With EAM (force field), we obtain for hcp aluminium (space group P6₃/mmc, #194) (strained +2.4% in shear between [11̄00] and [0001]) a lowest zone-centre optic mode frequency (negative when imaginary) of 120.2 1/cm.
With HSE, we obtain for ordered ZnSe₀.₈Te₀.₂ (space group I4̄m2, #119) (+2% (100) biaxial strain, out-of-plane dimension fixed) a mean nearest-neighbour (NN) spacing of 2.523 angstrom, a minimum first-shell coordination distance d_min of Te of 2.643 angstrom and a maximum first-shell bond length around tellurium of 2.654 angstrom.
Calculations on Cu3Ti-type Cu₃Sn with MACE-MPA-0 (machine-learned potential) (remark: without LO-TO splitting) yield a top zone-centre optical mode of 195 1/cm.
Calculations on AuBS₂ (space group P2₁, #4) with PET-OMAD-S (machine-learned potential) (remark: without LO-TO splitting) yield a top zone-centre optical mode of 782 1/cm.
Calculations on Ba₂TeI₂ (space group R3̄m, #166) with r2SCAN+rVV10 yield a hole conductivity effective mass (directional harmonic mean) of 0.822 m_0.
Calculations on ordered Na₀.₅Li₀.₅HS (space group C2, #5) with r²SCAN yield an electron effective mass of 0.47 m_0.
Calculations on ScCuSSe (space group P3m1, #156) with GGA-PBEsol yield a heat of formation of -1.21 eV per atom.
Calculations on SrGeAs₂O₈ (space group C2/m, #12) with AM05 yield a calculated smallest valence-to-conduction band gap at the same k-point of 3.208 eV.
With MACE-MPA-0 (machine-learned potential), we obtain for ZrNi₂Al (space group P6₃/mmc, #194) a compression modulus of 151 GPa.
Calculations on NiAl2 (space group Cmmm) with HSE yield a lowest zone-centre optic mode frequency (negative when imaginary) of 118.3 1/cm.
Calculations on ordered MoS₀.₇₅Se₀.₂₅Te (space group P3m1, #156) with rVV10 yield a mass density of 6.598 g/cc, a mean nearest-neighbour (NN) spacing of 2.584 angstrom, a cell length a of 3.399 angstrom, a c of 26.89 angstrom and a ⟨dNN⟩ (Mo site, 6-fold coordination) of 2.640 angstrom.
With Stillinger-Weber (force field), we obtain for cubic mercury(II) telluride (space group F4̄3m, #216) (-0.5% [110] uniaxial strain) an atomic volume of 33.6 Å3/atom. Experimentally, unstrained HgTe (F-43m) has a volume of 33.85 Å³/atom (diffraction).
With SevenNet-l3i5 (machine-learned potential), we obtain for SnPbCd₂SeTe₃ (space group Pm, #6) an atomic volume of 34.9 Å3/atom.
With revTPSS, we obtain for SnTaNbS₅O (space group Cm, #8) (remark: doubtful: it includes the strain energy of another functional's geometry) an alloy formation enthalpy from the Cm parent compounds SnTaNbO₆ and SnTaNbS₆ of 13.89 meV per atom.
With r²SCAN, we obtain for R-phase bismuth iron oxide (biaxial ε∥ = +2%, (101̄0) plane) a largest atomic spin magnetic moment of 3.880 μB, an E_strain of 3.597 meV per atom and a mean in-plane stress σ∥ (positive = tensile) of 2.190 GPa. Experimentally, unstrained BiFeO3 (rhombohedrally distorted perovskite, R3c) has an ordered moment of 4.11 μB (single crystal, for Fe).
Calculations on Ga₂AlBSb₄ (space group I4̄2m, #121) with GGA-PBEsol yield a compression modulus of 62 GPa.
Calculations on V5Mo2 (space group I4/mmm) (at 10 GPa) with LDA yield a calculated energy gap of 0.00 eV.
Calculations on Cs₂GaF₅ (space group P4/mmm, #123) with r2SCAN+SOC yield an atomic volume of 21.5 Å3/atom.
With rVV10, we obtain for GeTe (space group Pmn21) a calculated smallest valence-to-conduction band gap at the same k-point of 0.879 eV.
Calculations on titanium(II) selenide (space group P6̄m2, #187) with r²SCAN yield a lowest zone-centre optic mode frequency (negative when imaginary) of 254.5 1/cm.
With r²SCAN, we obtain for nickel disilicide (space group Fm3̄m, #225) (uniaxial ε_[110] = +3%, ε⊥ = 0) a calculated energy gap of 0.00 eV.
Calculations on Ni2In3 (space group P-3m1) with HSE yield a calculated energy gap of 0.00 eV.
With r2SCAN+SOC, we obtain for HfTa₃CN₃ (space group P3m1, #156) a DOS near EF (about ±0.2 eV) of 0.357 states/eV per atom.
Calculations on CaBi₂SO₃ (space group Cm, #8) with r²SCAN yield a heat of formation of -1.59 eV per atom.
With AM05, we obtain for RuCoGaGe (space group F-43m) an atomic volume of 12.6 Å3/atom.
With r²SCAN, we obtain for ordered Ga₂S₂Te₀.₅Se₀.₅ (space group Imm2, #44) a heat of formation of -0.74 eV per atom.
Calculations on ordered RbCd₀.₅Zn₀.₅As (space group P6̄m2, #187) with LDA yield a heat of formation of -0.39 eV per atom.
With HSE, we obtain for MgCdZnS₃ (space group Imm2, #44) a calculated energy gap of 3.09 eV.
Calculations on VMo₂AlC₂ (space group P6₃/mmc, #194) with r²SCAN yield an ab-plane electron-phonon resistivity at room temperature of 24.58 micro-ohm cm, a ρph(300 K) along c of 89.77 micro-ohm cm, an electron-phonon coupling strength λ of 0.584 and a mean free path le of conduction electrons at room temperature of 3.640 nm.
Calculations on ordered GeS₀.₆Se₀.₄ (space group C2/m, #12) with r²SCAN yield a heat of formation of -0.14 eV per atom.
Calculations on HfPtNiZn (space group F4̄3m, #216) (biaxial ε∥ = -1%, (111) plane) with WC yield a DOS near EF (about ±0.2 eV) of 0.562 states/eV per atom and a Fermi-surface average of vF of 5.109 10⁵ m/s.
Calculations on PbCdBr2I2 (space group C2/m) with rVV10 (remark: without LO-TO splitting) yield a top zone-centre optical mode of 129 1/cm.